First-principles data

Sr7CuSn8O24 in P4mm | r²SCANh | average volume per atom: 13.2 Å^3/atom
NaCa3AlAs2Se2 in P2/m, (10-1) surface | r²SCAN+rVV10 | surface energy: 0.61 J m-2
orthorhombic AgCuS in Cmcm | HSE | calculated band gap: 1.02 eV [expt.: AgCuS (room-temperature orthorhombic (beta), Cmc21): band gap 0.9 eV (optical diffuse reflectance)]
cubic W3Mo in Fm-3m | r²SCAN | net magnetization: 0.00 μ_B/atom